With DFT-PBEsol, we obtain for the (100) surface of InGa4As2Sb3 [I-4m2] (4.3 Å film) a surface energy of 0.46 J/m^2.
With DFT-r2SCAN, we obtain for ordered Hf0.25Zr1.75S [C2/m] (close pair) a density of states within about 0.4 eV of the Fermi energy of 0.466 states/eV per atom and a pair interaction energy (negative = attractive) of 0.005 eV.
With r²SCAN+rVV10, we obtain for lead substituting for arsenic (Pb_As) in Rb2AsP2 [Fmmm] (1 in 6) (remark: doubtful: the moment doesn't fit the electron count, so bands are partly filled on this k-mesh) a calculated largest spacing between adjacent energy levels near the Fermi level of 0.640 eV and a calculated HOMO-LUMO gap of 0.000 eV.
Calculations on chromium substituting for germanium (Cr_Ge) in half-Heusler TiPtGe [F-43m] (1 in 8) with PBEsol+DMFT yield a long-time d-shell moment in the paramagnet (maximum over sites) of 3.985 μ_B and an instantaneous d-shell moment (maximum over sites) of 4.137 μ_B.
With DFT-r2SCAN, we obtain for the neutral carbon vacancy (V_C) (site 2 of 4) in NbTi5C6 [P2/m] (24-atom cell) a mean outward displacement of first-shell atoms from the defect site of 0.083 angstrom and a maximum host-atom displacement of 0.087 angstrom.
Calculations on the (110) surface of Au8Ag3In2 [Cmmm] (7.0 Å film) with AM05 (remark: doubtful: it includes the strain energy of another functional's geometry) yield a surface energy of 0.91 J/m^2.
Calculations on the neutral silver vacancy (V_Ag) (site 2 of 3) in PtAg5 [P4/mmm] (24-atom cell) with r²SCAN+D3(BJ)-ATM yield a density of states within about 0.4 eV of the Fermi energy of 0.347 states/eV per atom.
Calculations on a neutral palladium-on-copper antisite (Pd_Cu) in ScPdCu [Cmcm] (36-atom cell, from the pure elements) with PET-OMat-S (machine-learned potential) yield a formation energy of -0.71 eV.
With DFT-r2SCAN, we obtain for the (11-20) surface of KRhSe2 [R3m] (5.7 Å film) an EA of 3.47 eV.
With DFT-PBEsol, we obtain for cobalt substituting for germanium (Co_Ge) in alpha-PbO2-type GeO2 [Pbcn] (1 in 8) a net spin magnetisation per cell of 1 μ_B and a maximum spin magnetic moment on a single atom of 0.618 μ_B.
With rVV10, we obtain for Sn4GeSSe9 [Cm] a compression modulus of 35 GPa.
With r²SCAN+rVV10, we obtain for a neutral zinc-on-nickel antisite (Zn_Ni) in NiZnAs [P4/nmm] (24-atom cell, from the pure elements) a formation energy of 0.94 eV.
Calculations on the (100) surface of Sr2PbGe2 [Cmmm] (6.0 Å film) with DFT-PBEsol yield a density of states within about 0.2 eV of the Fermi energy of 0.884 states/eV per atom.
Calculations on nickel substituting for rhodium (Ni_Rh) (next to 4 Rh, 8 Ti and 2 V) in Ti6VRh5 [C2/m] (1 in 15) with DFT-r2SCAN yield a substitution energy E_sub of 1.11 eV.
With DFT-PBEsol, we obtain for the (0001) surface of Nb4VSn2 [R-3m] (13.1 Å film) an E_vac − E_F of 4.00 eV.
With HISS, we obtain for the (010) surface of ScNbO4 [C2/c] (10.5 Å film) (remark: doubtful: the cells may differ in a second way, such as a distortion that only some of them made, so their differences needn't come from the stated change) a calculated bandgap energy of 5.81 eV. When bulk ScNbO4 (monoclinic wolframite-type, P2/c) is measured, the band gap is 4.8 eV (powder, UV-vis diffuse reflectance).
With DFT-r2SCAN, we obtain for K2SCl6 [Fm-3m] a hole conductivity effective mass (directional harmonic mean) of 1.905 m0.
With DFT-PBEsol, we obtain for the (001) surface of CaPd2Sn [Pmmn] (10.6 Å film) a surface energy of 0.62 J/m^2.
Calculations on ordered ZnS0.6Se0.4 [Immm] with DFT-r2SCAN yield a density of 5.595 g/cm3, a mean nearest-neighbour distance of 2.542 angstrom, a lattice constant a of 3.641 angstrom, a unit-cell parameter b of 5.173 angstrom, a c-axis length of 18.31 angstrom and a mean Zn–neighbor distance (6 nearest neighbors) of 2.584 angstrom.
Calculations on a neutral S vacancy (next to 1 Ca and 5 Pb) in CaPb4S5 [I4/m] (30-atom cell) with DFT-HSE06 yield a calculated largest spacing between adjacent energy levels near the Fermi level of 0.889 eV and a calculated HOMO-LUMO gap of 0.889 eV.
With DFT-HSE06, we obtain for BaMgGe [P4/nmm] a mean atomic volume of 28.9 A^3/atom. In experiments on it, the volume is 28.42 Å³/atom (diffraction).
Calculations on Sr6AsPSb2 [Pmm2] with DD-RSH-CAM yield a calculated bandgap energy of 1.44 eV.
With MACE-MPA-0 (machine-learned potential), we obtain for the neutral rhodium vacancy (V_Rh) in RhNiCu2Al4 [Amm2] (32-atom cell, from the pure elements) a formation energy of 2.14 eV.
Calculations on In2TeSe [P63mc] with MACE-MPA-0+D3(BJ) (machine-learned potential) yield a lowest zone-centre optic mode frequency (negative when imaginary) of 13.63 1/cm.
With r²SCAN+D3(BJ)-ATM, we obtain for the (001) surface of KScTi2O6 [C2/c] (11.7 Å film) an EA of 2.27 eV.
With DFT-HSE06, we obtain for the (10-10) surface of MoPt5 [P-62m] (8.3 Å film) an E_vac − E_F of 5.41 eV.
Calculations on the (010) surface of MoNiSi [Pnma] (9.0 Å film) with r²SCAN+SOC yield a surface energy of 2.79 J/m^2.
With rVV10, we obtain for the (0001) surface of MgNiO3 [R-3] (9.0 Å film) (remark: doubtful: it includes the strain energy of another functional's geometry) a surface energy of 1.16 J/m^2.
Calculations on a neutral zinc-on-zirconium antisite (Zn_Zr) in ZrMoZn4 [F-43m] (24-atom cell, from the pure elements) with DFT-PBEsol yield a formation energy of 2.82 eV.
Calculations on a (11-20) film of RuAgCu2 (about 8 Å thick, with Mg for the outermost Ag) with DFT-r2SCAN yield a net magnetization of 0.18 Bohr magnetons per atom.
Calculations on the (100) surface of Zr2Co2Al [Immm] (8.0 Å film) with DFT (LDA) (remark: doubtful: it includes the strain energy of another functional's geometry) yield a surface energy of 2.20 J/m^2.
Calculations on the (110) surface of TiV2 [I4/mmm] (8.6 Å film) with DFT-HSE06 yield a calculated bandgap energy of 0.00 eV.